{"compound": "MnAgLi2Cl6", "space_group": "P1, #1", "system": "neutral Cl vacancy (V_Cl) (site 3 of 6), 30-atom cell", "method": "HSE12", "calculated largest energy gap near the Fermi level [eV]": 2.602, "calculated highest occupied to lowest unoccupied eigenvalue gap [eV]": 0.496, "cell spin magnetic moment [μB]": 13, "largest atomic spin magnetic moment [μB]": 4.578}
{"compound": "Al15Ru8Sb", "space_group": "C2, #5", "method": "r2SCAN meta-GGA", "lattice constant a [Å]": 12.98, "lattice constant b [Å]": 8.068, "unit cell dimension c [Å]": 8.878}
{"compound": "ScLa3O6", "space_group": "Amm2, #38", "system": "neutral La vacancy (V_La) (site 2 of 2), 30-atom cell", "method": "r2SCAN meta-GGA", "calculated largest energy gap near the Fermi level [eV]": 3.079, "calculated highest occupied to lowest unoccupied eigenvalue gap [eV]": 0.000}
{"compound": "Y2SnTe4", "space_group": "C2/m", "method": "DFT (PBEsol)", "remark": "without LO-TO splitting", "highest phonon wavenumber at q = 0 (without LO–TO splitting) [1/cm]": 178}
{"compound": "LiSr2CuO4", "space_group": "P4/mmm", "system": "neutral Cu vacancy, 32-atom cell", "method": "HSE06 hybrid DFT", "remark": "doubtful", "calculated largest energy gap near the Fermi level [eV]": 0.681}
{"compound": "Pb6Se5", "space_group": "C2/m, #12", "method": "HSEsol", "electronic density of states near the Fermi level (within about 0.4 eV) [states/eV per atom]": 0.145}
{"compound": "lithium hexafluoroplumbate", "space_group": "R3, #146", "system": "neutral F vacancy (V_F) (site 1 of 2), 36-atom cell, from the pure elements", "method": "SevenNet-0 (machine-learned potential)", "E_f [eV]": 2.2}
{"compound": "lanthanum monoxide", "space_group": "I-43m, #217", "method": "TM", "remark": "doubtful: it includes the strain energy of another functional's geometry", "formation energy [eV atom⁻¹]": -2.8}
{"compound": "MnCuSrGe2", "space_group": "I-4m2, #119", "method": "DFT (PBEsol)", "lowest zone-center optical phonon frequency (negative if imaginary) [1/cm]": 82.67}
{"compound": "W2NbS4Te2", "space_group": "Cm, #8", "system": "free-standing 2D crystal, 2 layers", "method": "rVV10", "cleaving energy [J/m2]": 0.5}
{"compound": "cubic BaZrO3", "space_group": "Pm-3m", "system": "Bi substituting for Ba, 1 in 8", "method": "HSE06 hybrid DFT", "remark": "doubtful: the run may have ended in a false, metastable or unconverged electronic or spin state", "calculated largest energy gap near the Fermi level [eV]": 4.728, "calculated highest occupied to lowest unoccupied eigenvalue gap [eV]": 0.000, "cell spin magnetic moment [μB]": 0.000, "largest atomic spin magnetic moment [μB]": 0.000, "experimental value": "undoped BaZrO3 (Pm-3m): band gap 4.93 eV (powder, diffuse reflectance)"}
{"compound": "V2NiSi2", "space_group": "C2/m", "system": "(001) surface, 22.8 Å film", "method": "r2SCAN meta-GGA", "electronic density of states near the Fermi level (within about 0.2 eV) [states/eV per atom]": 0.620}
{"compound": "Ge2STe", "space_group": "Cc, #9", "system": "neutral interstitial O (O_i), 32-atom cell, from the pure elements", "method": "HSE06 hybrid DFT", "remark": "doubtful: it includes the strain energy of another functional's geometry", "E_f [eV]": -0.6}
{"compound": "GeSeTe", "space_group": "P3m1, #156", "system": "free-standing 2D crystal, 2 layers", "method": "DFT-LDA", "calculated band gap [eV]": 0.0}
{"compound": "NbSe2Cl2", "space_group": "P-1", "method": "r²SCAN+D3(BJ)", "calculated smallest direct gap [eV]": 1.254}
{"compound": "CoRu5W2", "space_group": "Amm2, #38", "system": "Ta-for-W substitution (Ta_W) (site 1 of 2), 1 in 8", "method": "rSCAN", "electronic density of states near the Fermi level (within about 0.4 eV) [states/eV per atom]": 0.939}